trigonal ordered Cd<sub>0.5</sub>Zn<sub>0.5</sub>Se<sub>0.5</sub>Te<sub>0.5</sub> in P3m1, no. 156 (+0.5% biaxial strain parallel to (0001)) was studied in PBE, where its volume equals 30 Å³ per atom.
GaAl6N7 in R3m (at 20 GPa) was studied in SevenNet-l3i5+D3(BJ) (machine-learned potential), where its volume equals 10 Å³ per atom.
tetragonal BiMg<sub>2</sub>Rb<sub>2</sub>Sb in P4mm, no. 99 was studied in PBE, where its volume equals 36 Å³ per atom.
zircon-type LuO<sub>4</sub>P was studied in MACE-MPA-0 (machine-learned potential), where its volume equals 12 Å³ per atom. As measured, it has a volume of 11.44 Å³/atom (298 K, diffraction).
rhombohedral ordered Cd<sub>0.5</sub>Hg<sub>0.5</sub>S in R3m, no. 160 (+1.2% biaxial strain parallel to (0001)) was studied in Stillinger-Weber (force field), where its volume equals 25 Å³ per atom.
Within PBE, trigonal ordered Cd<sub>0.5</sub>Hg<sub>0.5</sub>Te in P3m1, no. 156 (1 GPa) is found to have a volume of 36 Å³ per atom.
Within PBEsol, Co2PtNi in Cmmm (-1.5% uniaxial strain along [001]) is found to have a volume of 12 Å³ per atom.
monoclinic ordered Sn<sub>0.1</sub>Si<sub>0.4</sub>Ge<sub>0.5</sub> in Cm, no. 8 (+3.6% biaxial strain parallel to (010)) was studied in PET-OMat-S (machine-learned potential), where its volume equals 25 Å³ per atom.